r2SCAN gives Pb2SeTe [#160] (remark: without LO-TO splitting) an ω_max(Γ) of 161 cm-1.
PBEsol predicts that delafossite CuAlO2 [R-3m] (+1.5% biaxial strain in the (10-10) plane) (remark: without LO-TO splitting) has an ω_max(Γ) of 723 cm-1. Measurements on unstrained CuAlO2 (delafossite, R-3m) find a highest zone-centre phonon of 767 cm⁻¹ (powder, Raman spectroscopy).
LDA predicts that Lu2CuO4 (lutetium copper oxide) [#64] has a density of states N(E) averaged over approximately EF ± 0.4 eV of 0.160 states/eV per atom.
PBEsol gives Cs2Nb2TeSSe4 [P1] a heat of formation of -0.9 eV/atom.
r2SCAN predicts that BaBO3 [#1] has a static dielectric constant ε0 of 8.
PBEsol predicts that Sr2BN2Cl [R-3m] has a c33 of 75.68 GPa, a c44 of 11.91 GPa, a Poisson's ratio (Voigt–Reuss–Hill average) of 0.346, a polycrystalline longitudinal sound velocity of 4.664 km/s, a transverse sound velocity vt of the polycrystalline aggregate of 2.261 km/s and a θD^el of 278.0 K.
LDA+U predicts that NiGeF6 [#148] has a maximum atom-resolved spin moment of 1.832 μB.
MACE-MPA-0 (machine-learned potential) predicts that Cd2HgZn3O6 (cadmium mercury zinc oxide) [#156] has a mean atomic volume of 15 A^3/atom.
PBEsol predicts that Sc2S2Te [#71] (under biaxial strain of +1.5% in the (100) plane) (remark: doubtful) has a static dielectric constant ε0 of 23.
HSE06 gives MoTe3S8 [#166] a total magnetic moment per atom of 0.2 μB per atom.
HSE06 predicts that intermetallic MoCo4Al3 [#123] has a bulk modulus B0 of 108 GPa.
HSE06+D3 gives TiSe2I2 [C2/m] a calculated min. direct gap of 1.715 eV.
r²SCAN+rVV10 predicts that WMo3S6Te2 [#156] has a mean atomic volume of 20 A^3/atom.
HISS gives 8H-ZnS [P63mc] (-3.6% biaxial strain in the (10-10) plane, other dimensions held) a calculated bandgap energy of 4.2 eV. In experiments on unstrained ZnS (8H, P63mc), the band gap is 3.83 eV.
rev-vdW-DF2 gives Ca3STe2 [#139] (remark: doubtful) an electron band mass of 0.36 m₀.
WC predicts that LaAlTa2O8 (lanthanum aluminum tantalum oxide) [#65] has a hole eff. mass (directional harmonic avg.) of 2.776 m₀.
HSE06 gives intermetallic Ta2W2Ru [#12] a calculated bandgap energy of 0.0 eV.
r2SCAN gives Sr2Ga2Al2TeS7 [#8] (-1.2% strain applied along the [100] axis) a calculated bandgap energy of 3.1 eV.
rev-vdW-DF2 predicts that GeSiC2 [#187] (+1% strain applied along the [11-20] axis) has an E(ε) − E(0) of 1.884 meV per atom and a σ (uniaxial, tension positive) of 4.086 GPa.
r2SCAN predicts that ScGaCu2O4 (scandium gallium copper oxide) [#164] (1/1 SL) has a mean atomic volume of 12 A^3/atom.
r²SCAN+SOC predicts that intermetallic Ti4ZrRh [#123] has a density of states N(E) averaged over approximately EF ± 0.2 eV of 0.883 states/eV per atom.
GW (G₀W₀@HSE06) predicts that chalcopyrite-type CuPN2 has a calculated min. direct gap of 3.611 eV.
r2SCAN gives HgZnS2 [I-42d] (at 4.5 GPa) (remark: without LO-TO splitting) an ω_max(Γ) of 349 cm-1.
PBEsol gives CsBe4P3 (cesium beryllium phosphide) [#123] (+2% strain applied along the [100] axis) (remark: without LO-TO splitting) an ω_max(Γ) of 601 cm-1.
LDA gives Na3BiS4 (sodium bismuth sulfide) [#217] (at the lattice parameters of Na3SbS4) a calculated bandgap energy of 0.8 eV.
PBEsol gives Na2AuH5 (sodium gold hydride) [#107] a lowest ω_opt(Γ) (< 0 if imaginary) of 110.1 cm-1, an ε∞ (isotropic average) of 4.449 and a directionally averaged long-wavelength refractive index of 2.109.
r²SCAN+SOC predicts that Hg2Mg2S3Se [#25] has a heat of formation of -0.9 eV/atom.
LDA predicts that MgZnCuInS4 [#82] has a bulk modulus B0 of 78 GPa.
MS-B86bl predicts that intermetallic YSc2Rh3 [#123] has a mean atomic volume of 18 A^3/atom.
PBEsol predicts that kesterite-type copper manganese tin sulfide (at the lattice parameters of Cu2MgSnS4) has a nearest-neighbor distance averaged over all atoms of 2.329 Å and an average nearest-neighbor distance at the 4-coordinate Mn site of 2.381 Å.
PBEsol predicts that NaLa2TaO6 (sodium lanthanum tantalum oxide) [#14] has an ε∞ (isotropic average) of 4.563 and a directionally averaged long-wavelength refractive index of 2.136.
PBEsol predicts that lanthanum lutetium oxide [#156] (P = 12 GPa) has a calculated bandgap energy of 4.0 eV. When LaLuO3 (Pnma) is measured, the optical gap is 5.6 eV (at an unstated temperature, on a single crystal).